[PET-MAD-S 1.6 (machine-learned potential)] Zn3SeTe2 (Cc): cell volume per atom = 26.5 Å³/atom
[mBEEF] Ti5Nb (Amm2): N(E) within ~0.2 eV of E_F = 1.234 states/eV per atom
[MACE-MPA-0 (machine-learned potential)] Zr2WRu3Si3 (Amm2): lowest zone-center optical phonon frequency (negative if imaginary) = 89.23 1/cm
[rev-vdW-DF2] S (P21/c), -2.4% uniaxial strain along [001]: cell volume per atom = 24.6 Å³/atom [observed: unstrained S (Fddd): volume 26.15 Å³/atom (293 K, diffraction)]
[rev-vdW-DF2] HfTiS3Se (Pm), +1.5% biaxial strain in the (100) plane, other dimensions held (remark: doubtful: the gap is so narrow that the bands may be crossed or inverted): calculated direct gap E_g,dir = 0.302 eV
[HSE06 hybrid DFT] ordered Cd0.875Zn0.125Se0.125Te0.875 (R3m): calculated E_g = 1.25 eV
[HSE06+BSE] NaGaTe2 (P-4m2): optical transition energy (median) = 4.049 eV
[r2SCAN meta-GGA] lutetium tantalate (LuTaO4) (Cmc2_1), at the lattice parameters of LaTaO4: mean distance to the closest neighbouring atom = 2.009 Å, average distance from the Lu site to its 9 nearest neighbors = 2.605 Å